Computed values

1. PdSnTeSe3 (P21), +1% uniaxial strain along [010]: LDA (remark: doubtful: the gap is so narrow that the bands may be crossed or inverted) calculated smallest direct gap 0.417 eV
2. In2GaAlP4 (R3m), (0001) in-plane biaxial strain of -0.8%: PBE0 calculated smallest direct gap 2.439 eV
3. Sc4Te3S4 (C2/m), on the lattice of Y4Te3S4: HSE06 (remark: doubtful: a control may not isolate what it is meant to, or may not be quite as described) calculated smallest direct gap 1.330 eV
4. 3R-molybdenum diselenide (R3m), under uniaxial strain of -2% in the [0001] direction: HSE06+D3 calculated smallest direct gap 2.016 eV, harmonic average of the effective mass of holes over crystal directions 0.810 m0; vs expt.: MoSe2 (P63/mmc): hole mass = 0.6 m_e (monolayer, 80 K, micro-ARPES); unstrained MoSe2 (P63/mmc): smallest direct gap = 1.47 eV (single crystal, optical absorption)
5. WAlO4 (C2/m), (100) in-plane biaxial strain of +2%: DD-r2SCANH calculated smallest direct gap 2.719 eV
6. zinc antimonate (P-31m): B3PW91 calculated smallest direct gap 3.544 eV; vs expt.: ZnSb2O6 (P42/mnm): band gap = 3.31 eV (single crystal, 295 K, UV-vis absorption edge)
7. tetrafluoroethylene (P21/c), 2 GPa: HSE06+D3 calculated smallest direct gap 6.736 eV
8. C3H3IO2 (Cmce): r2SCAN+rVV10 calculated smallest direct gap 2.889 eV
9. Lu2NiZnO6 (C2/m), cell parameters taken from La2NiZnO6: PBEsol calculated smallest direct gap 0.895 eV
10. Ge4H11NO2Te (Pmn21): TASK calculated smallest direct gap 3.506 eV
11. BaHfS4 (C2/c): r²SCAN calculated smallest direct gap 2.195 eV
12. CdS (P3m1), on the lattice of HgS: HSE06 calculated smallest direct gap 2.082 eV, harmonic average of the effective mass of holes over crystal directions 0.402 m0; vs expt.: unstrained CdS (P63mc): band gap = 2.4 eV (295 K), hole mass = 0.8 m_e (density-of-states)
13. Ag2SiSeTe2 (Cmc21), (100) in-plane biaxial strain of +0.8%: PBE0 calculated smallest direct gap 2.039 eV
14. InGa2TeSe2 (P3m1), 1.5 GPa: r²SCAN calculated smallest direct gap 0.566 eV
15. C5H8Se3 (C2/c): rVV10 calculated smallest direct gap 1.634 eV
16. Hg2Zn3SSe4 (R3m), cell parameters taken from Cd2Zn3SSe4: HSE06 calculated smallest direct gap 0.948 eV